4H-SiC (P63mc): theory against experiment

### Poisson's ratio
| source | value | notes |
|---|---|---|
| SevenNet-0 (machine-learned potential) | 0.253 | calculated |
| EDIP (force field) | 0.225 | calculated |
| LDA | 0.168 | calculated |
| PBEsol | 0.172 | calculated |
| PET-OMat-S (machine-learned potential) | 0.162 | calculated |
| HSE06 | 0.163 | calculated |
| PET-OMAD-S (machine-learned potential) | 0.175 | calculated |
| PBE | 0.162 | calculated |
| GFN1-xTB (tight binding) | 0.229 | calculated |
| r²SCAN | 0.155 | calculated |
| experiment | 0.14 | 4H |
| experiment | 0.21 | 4H, 298 K |
| experiment | 0.1488 | α (4H reflection used), ceramic, hot isostatically pressed, ground lengthwise, from 4H (2 0 10) reflection, X-ray elastic constants |

### C44
| source | value | notes |
|---|---|---|
| PBEsol | 157 GPa | calculated |
| LDA | 163.6 GPa | calculated |
| PET-OMat-S (machine-learned potential) | 156.1 GPa | calculated |
| r²SCAN | 172 GPa | calculated |
| HSE06 | 172.3 GPa | calculated |
| GFN1-xTB (tight binding) | 114 GPa | calculated |
| PET-MAD-S 1.6 (machine-learned potential) | 147.7 GPa | calculated |
| PET-OMAD-S (machine-learned potential) | 148.3 GPa | calculated |
| experiment | 169 GPa | hexagonal (4H, 6H), single crystal, one value given for both 4H and 6H |
| experiment | 163 GPa | 4H, 300 K |

### Thermal expansion at 300 K
| source | value | notes |
|---|---|---|
| PBEsol | 2.27 10⁻⁶/K | calculated |
| r²SCAN | 2.5 10⁻⁶/K | calculated |
| PET-OMAD-S (machine-learned potential) | 2.358 10⁻⁶/K | calculated |
| experiment | 4.47 10⁻⁶/K | 4H |
| experiment | 4 10⁻⁶/K | 4H |

### Electron mobility at 300 K
| source | value | notes |
|---|---|---|
| PBEsol on HSE06 bands + SOC | 1241 cm²/(V s) | calculated |
| experiment | 1000 cm²/(V s) | 4H |
| experiment | 400 cm²/(V s) | 4H, 1e+18 carriers per cm³, approximate value |
| experiment | 900 cm²/(V s) | 4-layer polytype, 300 K, handbook's upper value for pure samples |
| experiment | 950 cm²/(V s) | 4H, 300 K, drift mobility |

### Static dielectric constant
| source | value | notes |
|---|---|---|
| r²SCAN | 9.96 | calculated |
| PBE+D3(BJ) | 10.42 | calculated |
| PBE | 10.55 | calculated |
| PBEsol | 10.6 | calculated |
| LDA | 10.46 | calculated |
| experiment | 9.7 | 4H, 300 K |

### Lattice thermal conductivity at 300 K
| source | value | notes |
|---|---|---|
| Boltzmann equation in r2SCAN | 400.1 W/(m K) | calculated |
| Boltzmann equation in the hybrid HSE06, by the Boltzmann equation in HSE06 | 434.6 W/(m K) | calculated |
| PET-OMAD-S (machine-learned potential) | 406.6 W/(m K) | calculated |
| r²SCAN | 403.4 W/(m K) | calculated |
| PET-MAD-S 1.6 (machine-learned potential) | 396.6 W/(m K) | calculated |
| PBEsol | 414.7 W/(m K) | calculated |
| experiment | 5 W/(cm K), or 500 W/(m K) | thermal conductivity, 4H |
| experiment | 4.9 W/(cm K), or 490 W/(m K) | thermal conductivity, 4H, very high purity, lightly n-type |